DFT results

## F6MoSr (I4/m), -1% strain applied along the [110] axis
r2SCAN meta-GGA results
remark: doubtful: two programs disagree under PBEsol
applied uniaxial stress (σ > 0 for tension): -0.243 GPa

## C2SiTi (P63mc)
r2SCAN meta-GGA results
density: 3.549 g/cm^3
average nearest-neighbor distance ⟨d_NN⟩: 1.916 Å
unit cell dimension a: 3.228 Å
cell parameter along the c axis: 10.37 Å
avg. NN distance at the Ti site (4 neighbors): 2.012 Å

## LaIn2 (Imma)
HSE06 hybrid DFT results
remark: doubtful: it includes the strain energy of another functional's geometry
E_form: -0.65 eV/atom

## Si5Sn (I-4m2), +2.4% strain applied along the [110] axis
PET-OMAD-S (machine-learned potential) results
E_strained − E_unstrained: 3.108 meV atom⁻¹
applied uniaxial stress (σ > 0 for tension): 1.927 GPa

## Te2V (P-6m2), under biaxial strain of +2% in the (0001) plane, other dimensions fixed
PBEsol+DMFT results
largest persistent d-electron local moment in the paramagnet: 0.850 μB
maximum equal-time d-shell moment: 2.025 μB
mass enhancement factor: 1.882

## Al5Sb3Se3 (Pmm2)
DFT (PBEsol) results
remark: doubtful
average high-frequency dielectric constant: 8.562
long-wavelength refractive index n_∞ averaged over polarisation directions: 2.926

## Hf2MoN6Ti3 (P-3m1)
PET-MAD-S 1.6 (machine-learned potential) results
bulk modulus K: 243 GPa

## Mg2Cd4SeSTe4 (C2)
PBEsol0+SOC results
energy relative to the composition-weighted average of MgCd2SeTe2 and MgCd2STe2 in their C2 forms: -0.219 meV atom⁻¹

## HfNi (P4/nmm)
WC results
computed VBM–CBM gap: 0.00 eV

## LaIr3Rh2 (P6/mmm)
r2SCAN+rVV10 results
average DOS within approximately ±0.2 eV of the Fermi level: 1.158 states/eV per atom

## LaN2TaTe (P4mm)
DFT (PBEsol) results
min. optical phonon freq. at Γ (imag. as negative): 82.54 1/cm

## Pb4MgS5 (R-3m), on the lattice of Pb4CdS5
r2SCAN meta-GGA results
min. optical phonon freq. at Γ (imag. as negative): 29.89 1/cm

## LaInF6 (Fm-3m), +2% biaxial strain in the (001) plane
vdW-DF3-opt1 results
E_strained − E_unstrained: 9.971 meV atom⁻¹
avg. in-plane stress (+ = tension): 3.599 GPa

## Cl6Cs2SnZn (Fm-3m)
DFT (PBEsol) results
E_form: -1.53 eV/atom

## As3Be4Cs (P4/mmm)
DFT (PBEsol) results
remark: doubtful
static k value: 15.8

## CdBeSSe (P3m1)
r2SCAN meta-GGA results
CBM effective mass: 0.24 m_e

## Nb4N5 (I4/m), +0.75% uniaxial strain along [100]
PBEsol+DMFT results
largest persistent d-electron local moment in the paramagnet: 0.061 μB
maximum equal-time d-shell moment: 1.552 μB
mass enhancement factor: 1.071

## In3Pd2Rh (P-3m1)
r2SCAN meta-GGA results
average DOS within approximately ±0.2 eV of the Fermi level: 0.442 states/eV per atom

## O6S2Sr (R3)
MACE-MPA-0+D3(BJ) (machine-learned potential) results
E_form: -1.96 eV/atom

## VZrPtS6 (P3m1), on the lattice of HfZrPtS6
HSE06+D3(BJ) results
average DOS within approximately ±0.2 eV of the Fermi level: 0.043 states/eV per atom
electron spin polarization in an energy window around E_F: 62.76 %
maximum site-projected spin moment: 1.197 μB

## GeMgN2 (R3m), ε_biax = +2% in the (10-10) plane
HSE06 hybrid DFT results
computed direct band gap: 1.259 eV
experimental value: GeMgN2 (Pna21): band gap = 4.28 eV (film, optical transmittance)

## CaCuYZn (F-43m)
DFT (PBEsol) results
Debye temperature from elastic constants: 293.7 K

## Bi3SSb2 (P-3m1)
PET-MAD-S 1.6 (machine-learned potential) results
stiffness matrix element C44: 33.97 GPa
VRH Poisson's ratio: 0.323
longitudinal sound velocity v_l (polycrystalline): 3.355 km/s
speed of sound (shear waves, polycrystal): 1.714 km/s
Debye temperature from elastic constants: 184.7 K

## Al6Ge2Ru (P-62m)
r2SCAN meta-GGA results
volume per atom: 16.4 A^3/atom

## AgCNO (Cmcm)
rVV10 results
min. optical phonon freq. at Γ (imag. as negative): 24.59 1/cm

## AgGaSn2 (P4/mmm)
optPBE-vdW results
average DOS within approximately ±0.2 eV of the Fermi level: 0.413 states/eV per atom
average v_F: 8.792 10⁵ m/s
isotropic shear modulus μ (Hill approximation): 10.26 GPa
VRH Young's modulus: 28.62 GPa
stiffness matrix element C11: 58.33 GPa
stiffness matrix element C12: 41.56 GPa

## anatase (O2Ti), shear strain of +1.5% between the [100] and [001] directions
r2SCAN meta-GGA results
remark: doubtful
isotropic average of the lattice thermal conductivity tensor at 300 K: 9.399 W/m·K
κ_L,c(300 K): 5.627 W/m·K
mean phonon thermal conductivity κ_ph at 300 K, excluding phonon-isotope scattering: 9.429 W/m·K
experimental value: O2Ti (I41/amd): thermal conductivity = 4.3 W/(m K) (film, 345 nm, along c, 295 K, time-domain thermoreflectance); O2Ti (anatase, I41/amd): thermal conductivity = 5.7 W/(m K) (300 nm polycrystalline sputtered film, through-thickness, electrical conductivity below 3 S/m, pulsed light heating thermoreflectance)

## CO3Sr (R3m)
HSE12s results
min. optical phonon freq. at Γ (imag. as negative): 95.05 1/cm

## ZrTe (I41md)
MACE-MPA-0 (machine-learned potential) results
min. optical phonon freq. at Γ (imag. as negative): 99.30 1/cm

## Cd3S2Te2Zn (P3m1), at 1.5 gigapascals
TASK results
computed VBM–CBM gap: 1.43 eV

## Hg3MgSe4 (I-42m)
PET-MAD-S 1.6+D3(BJ) (machine-learned potential) results
stiffness matrix element C44: 20.17 GPa
VRH Poisson's ratio: 0.377
longitudinal sound velocity v_l (polycrystalline): 3.101 km/s
speed of sound (shear waves, polycrystal): 1.379 km/s
Debye temperature from elastic constants: 151.9 K

## Co2MnPd (P4mm)
DFT (PBEsol) results
volume per atom: 12.3 A^3/atom